DFT results

Task: estimate the a learned potential, on a structure that the potential relaxed and DFT didn't result for SbTe3 (Im-3m).
Answer: volume by a learned potential, on a structure that it relaxed and DFT didn't 30.77 Å³ per atom, formation energy by a learned potential, on a structure that it relaxed and DFT didn't 0.038 eV per atom and energy above rivals by a learned potential, on a structure that it relaxed and DFT didn't 117 meV per atom

Q: What does a learned potential, on a structure that the potential relaxed and DFT didn't give for the scandium rhenium carbide ScReC2 (R-3m)?
A: The volume by a learned potential, on a structure that it relaxed and DFT didn't is 10.70 Å³ per atom, the formation energy by a learned potential, on a structure that it relaxed and DFT didn't is -0.248 eV per atom and the energy above rivals by a learned potential, on a structure that it relaxed and DFT didn't is 161 meV per atom.

Experiment gives BiO2 (P21/m) a volume of 23.80 Å³/atom (298 K, diffraction).
Task: estimate the a learned potential, on a structure that the potential relaxed and DFT didn't result for the bismuth oxide BiO2 (F-43m).
Answer: volume by a learned potential, on a structure that it relaxed and DFT didn't 13.87 Å³ per atom, formation energy by a learned potential, on a structure that it relaxed and DFT didn't -0.914 eV per atom and energy above rivals by a learned potential, on a structure that it relaxed and DFT didn't 108 meV per atom

Q: What does a learned potential, on a structure that the potential relaxed and DFT didn't give for SrN2H6Te (Fddd)?
A: The volume by a learned potential, on a structure that it relaxed and DFT didn't is 14.70 Å³ per atom, the formation energy by a learned potential, on a structure that it relaxed and DFT didn't is -0.611 eV per atom and the energy above rivals by a learned potential, on a structure that it relaxed and DFT didn't is 40 meV per atom.